Simulation summary

At the PBE+D3(BJ) level, monoclinic PtSnS4 (space group P2/m) (under biaxial strain of +1% in the (100) plane) shows a largest Pt–ligand distance in the first coordination shell of 2.413 angstrom and an out-of-plane strain ε⊥ for the (100) orientation of -1.552 %. According to DFT (PBEsol), tetragonal AlCoFe2 (space group P4/mmm) has a magnetic moment of 1.37 μ_B/atom. According to SevenNet-l3i5+D3(BJ) (machine-learned potential), triclinic Sn2ZrSi3O12 (space group P1) has a wavenumber of the lowest-lying optical phonon at the Brillouin zone centre (negative if imaginary) of 42.09 1/cm. At the GW (G₀W₀@PBE) level, orthorhombic SnSiO4 (space group Pmn21) (under biaxial strain of +1% in the (001) plane) shows a calculated lowest direct band-gap energy E_dir of 3.403 eV. According to optB88-vdW, monoclinic AlCu2Ni (space group P2/m) has a density of electronic states g(E) within roughly 0.2 eV on either side of the Fermi level of 0.434 states/eV per atom and a mean Fermi velocity ⟨vF⟩ of 5.472 10⁵ m/s. At the GFN1-xTB (tight binding) level, monoclinic Al4P2AsSb (space group Cm) (remark: without LO-TO splitting) shows a highest optical phonon frequency at Γ of 426 1/cm. According to PET-OMat-S (machine-learned potential), orthorhombic SnNiRe2 (space group Ama2) (remark: without LO-TO splitting) has a highest optical phonon frequency at Γ of 232 1/cm. According to DFT-LDA, rutile TiO2 (space group P42/mnm) has an atomic volume of 10.1 Å3/atom. In experiments on it, the volume is 10.39 Å³/atom (diffraction). At the DFT (PBEsol) level, Fe6PtNi (space group P4/mmm) shows an atomic volume of 11.8 Å3/atom. According to HSE06 hybrid DFT, trigonal SnGaBaH (space group P3m1) has a calculated energy band gap of 0.69 eV. According to SCAN, orthorhombic AlIn4P4As (space group Imm2) has a formation energy per atom of -0.39 eV per atom. According to r2SCAN meta-GGA, Ta2NbW3 (space group Cmmm) (+2% biaxial strain in the (001) plane) has a density of electronic states g(E) within roughly 0.2 eV on either side of the Fermi level of 0.701 states/eV per atom, a strain-induced change in total energy of 13.22 meV atom⁻¹ and an average in-plane normal stress (+ tensile, − compressive) of 6.203 GPa. At the DFT-LDA level, ScAlN2 (space group P-6m2) (+3% shear strain between [1-100] and [0001]) shows a mean NN distance of 2.018 angstrom, a minimum first-shell distance around Sc of 2.018 angstrom and a largest Sc–ligand distance in the first coordination shell of 2.152 angstrom. At the PBE+D3(BJ) level, Sc2Se3 (space group R-3m) shows an atomic volume of 23.3 Å3/atom. At the HSE06@PBE level, AgNO2 (space group Imm2) (+2.4% uniaxial strain along [100], other dimensions held) shows a calculated energy band gap of 2.89 eV. At the HSE06 hybrid DFT level, tetragonal PbGeO2 (space group P4/nmm) shows a calculated lowest direct band-gap energy E_dir of 2.355 eV.